{"formula": "Y2ZrAs3", "sg": "I4/mmm, tetragonal", "xc": "DFT-PBEsol", "mean density of states in a window of roughly ±0.2 eV centred on EF [states/eV per atom]": 0.286}
{"formula": "BaZnSn", "sg": "P63/mmc", "xc": "DFT-PBEsol", "mean density of states in a window of roughly ±0.2 eV centred on EF [states/eV per atom]": 0.277}
{"formula": "Pd2InGa (11-20) surface", "sg": "P63/mmc, hexagonal", "case": "8.3 Å film", "xc": "DFT (r2SCAN)", "mean density of states in a window of roughly ±0.2 eV centred on EF [states/eV per atom]": 0.399}
{"formula": "TiNb3CN3 (11-20) surface", "sg": "R3m, rhombohedral", "case": "7.7 Å film", "xc": "DFT (r2SCAN)", "mean density of states in a window of roughly ±0.2 eV centred on EF [states/eV per atom]": 0.354}
{"formula": "Pt2Ag3", "case": "(110) film, about 9 Å thick ({210} on the underlying cubic axes), with Au for the outermost Ag", "xc": "DFT-PBEsol", "mean density of states in a window of roughly ±0.2 eV centred on EF [states/eV per atom]": 0.594}
{"formula": "Hf2Zr3N5 (110) surface", "sg": "I4/mmm, tetragonal", "case": "9.1 Å film", "xc": "vdW-DF2", "mean density of states in a window of roughly ±0.2 eV centred on EF [states/eV per atom]": 0.467}
{"formula": "BaCuGa2 (001) surface", "sg": "Cmcm, orthorhombic", "case": "10.6 Å film", "xc": "hybrid DFT (HSE06)", "remark": "doubtful", "mean density of states in a window of roughly ±0.2 eV centred on EF [states/eV per atom]": 0.418}
{"formula": "Hf2GaN", "sg": "R-3m", "case": "(11-20) surface, 9.5 Å film", "xc": "optB86b-vdW", "mean density of states in a window of roughly ±0.2 eV centred on EF [states/eV per atom]": 0.419}
{"formula": "V2In (100) surface", "sg": "I4/mmm, tetragonal", "case": "6.3 Å film", "xc": "DFT (LDA)", "mean density of states in a window of roughly ±0.2 eV centred on EF [states/eV per atom]": 1.459}
{"formula": "TiMo2 (11-20) surface", "sg": "P-3m1, trigonal", "case": "8.8 Å film", "xc": "DFT (r2SCAN)", "mean density of states in a window of roughly ±0.2 eV centred on EF [states/eV per atom]": 1.058}
{"formula": "YScGe2", "sg": "Pmc21", "case": "(010) surface, 5.6 Å film", "xc": "HSE12", "mean density of states in a window of roughly ±0.2 eV centred on EF [states/eV per atom]": 0.623}
{"formula": "RuRh", "sg": "P-3m1", "xc": "DFT-PBEsol", "mean density of states in a window of roughly ±0.2 eV centred on EF [states/eV per atom]": 1.001, "average Fermi velocity [10⁵ m/s]": 4.583}
{"formula": "TlFeS2 (100) surface", "sg": "C2/m, monoclinic", "case": "10.1 Å film", "xc": "mBEEF", "remark": "not the ground state; doubtful", "mean density of states in a window of roughly ±0.2 eV centred on EF [states/eV per atom]": 0.876}
{"formula": "Nb3Si2 (101) surface", "sg": "P4/mbm, tetragonal", "case": "6.2 Å film", "xc": "hybrid DFT (HSE06)", "mean density of states in a window of roughly ±0.2 eV centred on EF [states/eV per atom]": 0.462}
{"formula": "Nb2CrRuN2", "sg": "P4mm", "case": "(110) surface, 8.5 Å film", "xc": "BEEF-vdW", "mean density of states in a window of roughly ±0.2 eV centred on EF [states/eV per atom]": 0.783}
{"formula": "LaRhGe", "sg": "P63/mmc, hexagonal", "xc": "DFT-PBEsol", "mean density of states in a window of roughly ±0.2 eV centred on EF [states/eV per atom]": 0.904}
{"formula": "Ta4Rh5In (110) surface", "sg": "P4/mmm, tetragonal", "case": "4.1 Å film", "xc": "WC", "mean density of states in a window of roughly ±0.2 eV centred on EF [states/eV per atom]": 0.823}
{"formula": "RuRh4Al5", "sg": "P4/mmm, tetragonal", "xc": "HSE12", "mean density of states in a window of roughly ±0.2 eV centred on EF [states/eV per atom]": 0.146}
{"formula": "CeAl", "sg": "Cmcm, orthorhombic", "xc": "DFT-PBEsol", "mean density of states in a window of roughly ±0.2 eV centred on EF [states/eV per atom]": 2.630, "DOS spin polarization near EF [%]": 42.27, "largest atomic spin magnetic moment [μ_B]": 0.477, "observed": "ordered moment = 1.72 μB (for Ce, by neutron scattering, on a polycrystal)"}
{"formula": "Fe4Pt5 (110) surface", "sg": "I4/mmm, tetragonal", "case": "17.0 Å film", "xc": "DFT-PBEsol", "mean density of states in a window of roughly ±0.2 eV centred on EF [states/eV per atom]": 1.045, "DOS spin polarization near EF [%]": -54.39, "largest atomic spin magnetic moment [μ_B]": 3.170}
{"formula": "CaCo4In6 (001) surface", "sg": "I-42m, tetragonal", "case": "14.3 Å film", "xc": "DFT (r2SCAN)", "mean density of states in a window of roughly ±0.2 eV centred on EF [states/eV per atom]": 0.490, "DOS spin polarization near EF [%]": 13.44, "largest atomic spin magnetic moment [μ_B]": 1.818}
{"formula": "TaFeRhZn (110) surface", "sg": "F-43m, cubic", "case": "6.4 Å film", "xc": "DFT-PBEsol", "remark": "doubtful", "mean density of states in a window of roughly ±0.2 eV centred on EF [states/eV per atom]": 0.886, "DOS spin polarization near EF [%]": -17.63, "largest atomic spin magnetic moment [μ_B]": 1.765}
{"formula": "Ru3CoAl4 (100) surface", "sg": "I4/mmm, tetragonal", "case": "10.4 Å film", "xc": "vdW-DF-cx", "mean density of states in a window of roughly ±0.2 eV centred on EF [states/eV per atom]": 0.904}
{"formula": "Sc3NiZn2", "sg": "P4/mmm, tetragonal", "xc": "DFT (LDA)", "mean density of states in a window of roughly ±0.2 eV centred on EF [states/eV per atom]": 0.798}